DFT results

r2SCAN+rVV10 run on Sr₂Pt₄InBi₃ intermetallic (P4̄m2) finished: average volume per atom = 24.6 Å³/atom
r2SCAN run on Dy(HCO₂)₃ (R3m) finished: average volume per atom = 9.4 Å³/atom
r2SCAN run on ZrZnInAl intermetallic (Pmmm) finished: average volume per atom = 18.3 Å³/atom
r2SCAN run on SrTh(BO₃)₂ (R3̄) finished: average volume per atom = 13.8 Å³/atom
r2SCAN run on LiIO3 (P42/n) finished: average volume per atom = 14.6 Å³/atom [expt.: volume 14.58 Å³/atom (diffraction)]
r2SCAN+rVV10 run on Na₃Ag₂Cl₆ (sodium silver chloride) (R3̄m) finished: average volume per atom = 21.9 Å³/atom
r2SCAN run on ScZr₃Sn₂C₂ (scandium zirconium tin carbide) (P3m1) finished: average volume per atom = 18.1 Å³/atom
r2SCAN run on YPd₂As₂ (yttrium palladium arsenide) (P4/nmm) finished: average volume per atom = 18.7 Å³/atom
r2SCAN run on RuZnSn4 (I4/mcm) finished: average volume per atom = 20.9 Å³/atom
r2SCAN+rVV10 run on Tl₂EuP₂S₇ (P1̄) finished: average volume per atom = 24.8 Å³/atom
r2SCAN run on Cs₃AlTi₂O₇ (cesium aluminum titanium oxide) (C2/c) finished: average volume per atom = 20.6 Å³/atom
r2SCAN run on Hf₄C₂SbS (P6̄m2) finished: average volume per atom = 16.1 Å³/atom